First-principles data

When the (110) surface of Er3Pt2 in I4/mcm is calculated with r²SCAN, the surface energy per unit area is 1.2 J/m2.
Measurements on Tl3AsS4 (Pnma) find a band gap of 1.8 eV. We ran HSE on Tl3AsS4 fangite and found that its calculated Eg is 2.2 eV.
When vacancy-ordered double perovskite Rb2TeCl6 in Fm-3m is calculated with r2SCAN+rVV10, the net spin moment is 0.0 μB/atom.
When defect chalcopyrite HgGa2Te4 is calculated with r2SCAN+rVV10, the net spin moment is 0.0 μB/atom.
We ran r²SCAN on ZrAgAu in I4mm and found that its calculated Eg is 0.0 eV.
When Rh2In2Sb in P-3m1 is calculated with r²SCAN, the E_form is -0.4 eV per atom.
When HfSnO4 in Cmmm is calculated with r²SCAN, the static dielectric constant ε0 is 16.
We ran r2SCAN+rVV10 on B2 RhIn and found that its crystal density is 11.12 g/cm^3, its energy relative to competing phases is -55 meV/atom, its crystal binding energy relative to isolated atoms is 4.77 eV per atom and its N(EF) is 0.63 per eV per atom.
When LuYO2Cl2 in P4mm (face: (0 0 1)) is calculated with a learned potential, on slabs that it relaxed and DFT didn't, the weighted surface energy ⟨γ⟩ from the Wulff construction (slabs optimised with an ML potential, not with DFT) is 0.60 J/m2, the area fraction of the dominant facet family in the Wulff shape (MLIP-relaxed slabs, no DFT relaxation) is 46 %, the flatness of the Wulff polyhedron based on surface slabs relaxed only with a machine-learned force field is 3.26, the elongation of the equilibrium crystal shape from slabs relaxed with a machine-learned potential rather than DFT is 1, the Wulff shape sphericity (MLIP-relaxed slabs, no DFT relaxation) is 0.76 and the {001} contribution to the surface area of the equilibrium crystal shape (ECS), from slabs optimized with an ML potential rather than DFT is 46 %.
We ran GGA-PBE on Ni9S10 in P-3m1 and found that its crystal density is 4.44 g/cm^3, its energy relative to competing phases is 51 meV/atom, its crystal binding energy relative to isolated atoms is 4.19 eV per atom and its N(EF) is 0.91 per eV per atom.
In the lab, BaAgSb (P63/mmc) shows a volume of 30.99 Å³/atom (diffraction). When BaAgSb in P4/nmm is calculated with r2SCAN+rVV10, the volume per atom is 31 Å3/atom.
When Sc3InO in Pm-3m is calculated with r²SCAN, the E_form is -1.6 eV per atom.